Simulation summary

rocksalt baria, pressurized to 1 GPa by DFT (PBEsol) => computed band gap 1.78 eV [experimental value: BaO (Fm-3m) at ambient pressure: band gap = 4.2 eV (single crystal)]
orthorhombic BiMoN3 (Cmcm, #63) by HSE06 hybrid DFT => computed band gap 0.88 eV
monoclinic SrTiF5 (C2/c, #15), pressurized to 1.5 GPa by r²SCAN+D3(BJ) => computed band gap 0.90 eV
trigonal CsNaZrF6 (P312, #149) by SCAN0 => computed band gap 10.19 eV
orthorhombic elemental nitrogen (Immm, #71) by B1WC => computed band gap 9.20 eV [experimental value: N2 (Pa-3): optical gap = 8.5 eV (film, 6 K, VUV absorption)]
InAl2NP2 (Imm2), +3% biaxial strain in the (001) plane, other dimensions held by EV93 => computed band gap 1.17 eV
PdPt5Ag2 (Immm), -0.8% uniaxial strain along [001] by HISS => computed band gap 0.00 eV
tetragonal Rb2Na2SeTe (P4mm, #99) by HSE06 hybrid DFT => computed band gap 2.69 eV
WMo8 (I4/mmm), +2.4% biaxial strain in the (100) plane by HSE06 hybrid DFT => computed band gap 0.00 eV
trigonal Lu3C2 (P-3m1, #164) by HSE06 hybrid DFT => computed band gap 0.00 eV
orthorhombic LaCuO2 (Pmma, #51) by DFT (PBEsol) => computed band gap 0.25 eV
rhombohedral RaSrSTe (R3m, #160) by HSE06 hybrid DFT => computed band gap 2.51 eV
monoclinic bismuth thiobromide (P2_1/m, #11) by optB88-vdW => computed band gap 1.33 eV [experimental value: BiSBr (Pnma): optical gap = 1.96 eV (optical absorption)]
rhombohedral thallium arsenic selenide (R3m, #160), pressurized to 1.5 GPa by HSE03 => computed band gap 0.86 eV [experimental value: Tl3AsSe3 (R3m) at ambient pressure: band gap = 1.3 eV]
monoclinic ZrTe2Se (P2_1/m, #11) by HSE12s => computed band gap 0.00 eV
tetragonal B2AsN (P-4m2, #115), pressurized to 4 GPa by HSE06 hybrid DFT => computed band gap 0.89 eV
orthorhombic Sr2ZnSbBi (Cmc2_1, #36) by optB88-vdW (remark: doubtful: a reported test of magnetic order or of stability may not show what is said of it) => computed band gap 0.21 eV
monoclinic Na2LaSbTe4 (P2/m, #10) by HSE06 hybrid DFT => computed band gap 1.33 eV
orthorhombic magnesium orthogermanate (Imma, #74), pressurized to 16 GPa by DFT (PBEsol) => computed band gap 3.40 eV [experimental value: Mg2GeO4 (spinel, Fd-3m): optical gap = 5.1 eV (film, spectroscopic ellipsometry)]
SnSi6C7 (R3m) by r2SCAN meta-GGA => computed band gap 1.11 eV
trigonal Mg2BeCd3Te6 (P3m1, #156) by r²SCAN+SOC => computed band gap 1.37 eV
ZnSiN2 (R-3m), +2.4% uniaxial strain along [0001] by GW (G0W0@PBEsol) => computed band gap 3.42 eV
trigonal BeZn2Se3 (P3m1, #156) by HSE06 hybrid DFT => computed band gap 2.97 eV
CoPdNi4 (P3m1), +2.4% uniaxial strain along [11-20], other dimensions held by HSE06 hybrid DFT (remark: doubtful: the cell isn't fully relaxed) => computed band gap 0.00 eV
orthorhombic Ta3WNi2 (Fmm2, #42) by HSE06 hybrid DFT => computed band gap 0.00 eV
trigonal Y2AlGaW2O12 (P-3, #147), using the Sc2AlGaW2O12 cell parameters by HSE06 hybrid DFT => computed band gap 4.66 eV
rhombohedral LaYSbTe (R3m, #160) by rev-vdW-DF2 => computed band gap 0.00 eV
Ta3S2 (I4/mmm) by r²SCAN+rVV10+SOC => computed band gap 0.00 eV
rhombohedral Sb2S2Te (R3m, #160) by DD-RSH-CAM => computed band gap 0.79 eV
monoclinic Pb3S2I2 (C2/m, #12) by HSE06 hybrid DFT => computed band gap 2.10 eV
CsInO2 (R-3m), on the lattice of RbInO2 by HSE06 hybrid DFT => computed band gap 4.01 eV
cubic Y3SnSb4 (Pm-3m, #221) by HSE06 hybrid DFT => computed band gap 0.00 eV